{"compound": "Lu4N2O3", "space_group": "C2/m, no. 12", "method": "PET-OMat-S+D3(BJ) (machine-learned potential)", "bulk modulus [GPa]": 133}
{"compound": "InAl3Sb2P2", "space_group": "P3m1, no. 156", "system": "+1.5% uniaxial strain along [1-100], other dimensions held", "method": "PET-MAD-S 1.6 (machine-learned potential)", "lowest optical phonon at the zone centre (negative if imaginary) [cm⁻¹]": 42.90}
{"compound": "K2BaSnI6", "space_group": "R3, no. 146", "system": "+1.6% uniaxial strain along [11-20]", "method": "mTASK", "theoretical smallest direct gap [eV]": 4.130}
{"compound": "Cu2AlSi", "space_group": "Fm-3m, no. 225", "method": "GGA-PBEsol", "remark": "doubtful", "density of states within about 0.2 eV of the Fermi level [states/eV per atom]": 0.494, "mean Fermi velocity [10⁵ m/s]": 8.810}
{"compound": "HfTiZr6Pd4", "space_group": "I4mm, no. 107", "method": "r²SCAN+SOC", "density of states within about 0.4 eV of the Fermi level [states/eV per atom]": 0.693, "energy of mixing from HfZr3Pd2 and TiZr3Pd2 in the P4mm structure [meV/atom]": 3.647}
{"compound": "In4Sn2SeS", "space_group": "I-4", "method": "GGA-PBEsol", "shear modulus (Hill average) [GPa]": 15.85, "Young's modulus (Hill average) [GPa]": 42.12, "highest zone-centre vibration of the computed cell [cm⁻¹]": 220.1, "energy of mixing from In2SnSe and In2SnS in the I-42d structure [meV/atom]": 1.015, "Poisson's ratio (Hill average)": 0.328, "longitudinal speed of sound in a polycrystal [km/s]": 3.417}
{"compound": "Ti3MoSi2", "space_group": "Fmm2", "method": "PET-MAD-S 1.6 (machine-learned potential)", "shear modulus (Hill average) [GPa]": 95.26, "Young's modulus (Hill average) [GPa]": 234.4, "highest zone-centre vibration of the computed cell [cm⁻¹]": 422.1, "energy of mixing from Ti2Si and Mo2Si in the I4/mcm structure [meV/atom]": -69.93, "Poisson's ratio (Hill average)": 0.230, "longitudinal speed of sound in a polycrystal [km/s]": 7.075}
{"compound": "Ga4Al4TeSe7", "space_group": "P3m1, no. 156", "system": "+1% uniaxial strain along [11-20]", "method": "r²SCAN+D3(BJ)", "mean transverse strain [%]": -0.233}
{"compound": "LuGeS", "space_group": "P4/nmm, no. 129", "method": "rev-vdW-DF2+U+SOC", "density of states within about 0.2 eV of the Fermi level [states/eV per atom]": 0.307}
{"compound": "Ta2WRu2", "space_group": "I4mm, no. 107", "method": "GGA-PBEsol", "formation energy [eV per atom]": -0.07}
{"compound": "Ti3Al", "space_group": "I4/mmm", "method": "TM", "remark": "doubtful: it includes the strain energy of another functional's geometry", "formation energy [eV per atom]": -0.26, "observed": "Ti3Al (P63/mmc): formation enthalpy -0.25 eV/atom"}
{"compound": "WC-type molybdenum monocarbide", "system": "-1% biaxial strain in the (0001) plane", "method": "HSE03", "theoretical band gap [eV]": 0.00, "observed": "unstrained MoC (phase not stated): band gap 0 eV (a metal, no gap)"}
{"compound": "Fe5Al4Si", "space_group": "P4/mmm, no. 123", "system": "-1.5% biaxial strain in the (110) plane", "method": "HSE", "remark": "doubtful: it relaxed to a cell whose proportions differ from the given one's by over 8%", "density of states within about 0.2 eV of the Fermi level [states/eV per atom]": 0.254, "spin polarisation near the Fermi level [%]": 14.63, "largest spin moment on one atom [μB]": 2.760, "energy relative to the unstrained cell [meV/atom]": 43.84, "mean in-plane stress, positive in tension [GPa]": -4.428}
{"compound": "AgInGeSe4", "space_group": "I-4, no. 82", "system": "+1.5% uniaxial strain along [001], other dimensions held", "method": "GGA-PBEsol", "lowest optical phonon at the zone centre (negative if imaginary) [cm⁻¹]": 48.59}
{"compound": "BaMg2P2", "space_group": "I4/mmm", "method": "MACE-MPA-0 (machine-learned potential)", "volume [Å³ per atom]": 24.1}
{"compound": "Rb2LiIrBr6", "space_group": "P-3m1, no. 164", "method": "rev-vdW-DF2", "hole mass (harmonic mean over directions) [m_e]": 2.029}